{"compound": "orthorhombic magnesium germanium nitride", "system": "-3% biaxial strain in the (001) plane", "method": "PBE+D3(BJ)", "energy relative to the unstrained structure [meV per atom]": 22.90, "direction-averaged in-plane stress σ_ip (positive for tension) [GPa]": -10.69}
{"compound": "scandium tantalate", "space_group": "P-4m2", "method": "GGA-PBE", "computed minimum direct band gap [eV]": 3.014}
{"compound": "In2GeSiO7", "space_group": "Cm", "method": "GGA-PBE", "remark": "doubtful", "reciprocal of the direction-averaged inverse hole effective mass [m₀]": 1.731}
{"compound": "lithium zinc antimonide", "space_group": "P63mc", "system": "+2.4% uniaxial strain along [010], other dimensions held", "method": "LDA", "energy relative to the unstrained structure [meV per atom]": 3.154, "σ_uniaxial (tensile > 0) [GPa]": 2.397}
{"compound": "Rb2KNbO8", "space_group": "I-42m", "method": "r²SCAN", "computed band gap E_g [eV]": 3.35}
{"compound": "TaW3S8", "space_group": "P-6m2", "method": "optB88-vdW", "formation energy [eV atom⁻¹]": -1.10}
{"compound": "GeSiO4", "space_group": "C2221", "method": "r²SCAN", "computed band gap E_g [eV]": 4.67}
{"compound": "cubic cadmium selenide", "space_group": "F-43m", "method": "SCAN", "total energy per atom referenced to the wurtzite (B4) structure [meV per atom]": -0.38}
{"compound": "Cs2Fe4GeO9", "space_group": "C2", "method": "PBE+U", "maximum site-projected spin moment [μ_B]": 4.150}
{"compound": "ZrSi5N8", "space_group": "R-3m", "method": "GFN1-xTB (tight binding)", "reciprocal of the direction-averaged inverse hole effective mass [m₀]": 0.995, "polycrystalline shear modulus in the Voigt-Reuss-Hill approximation [GPa]": 148.4, "aggregate Young's modulus Y (VRH) [GPa]": 365.6, "C11 [GPa]": 426.4, "C12 [GPa]": 98.63}
{"compound": "nickel disilicide", "space_group": "Fm-3m", "method": "LDA", "average volume per atom [Å^3/atom]": 12.8, "measured": "volume 13.17 Å³/atom (diffraction)"}
{"compound": "K4BeP2", "space_group": "R-3m", "method": "GGA-PBE", "average volume per atom [Å^3/atom]": 32.7, "measured": "volume 32.36 Å³/atom (diffraction)"}
{"compound": "B1 sodium bromide", "method": "GW (G0W0 from PBE)", "computed band gap E_g [eV]": 6.68, "measured": "band gap 7.5 eV (NaCl structure, approximate value)"}
{"compound": "KNbO2S", "space_group": "P4mm", "method": "GW (G0W0 from PBE)", "computed minimum direct band gap [eV]": 3.581}
{"compound": "In2GaAl2N5", "space_group": "R3m", "system": "+1.2% biaxial strain in the (0001) plane", "method": "GGA-PBEsol", "average volume per atom [Å^3/atom]": 12.8}
{"compound": "CaCuOS", "space_group": "Pmmm", "method": "SevenNet-0 (machine-learned potential)", "average volume per atom [Å^3/atom]": 16.0}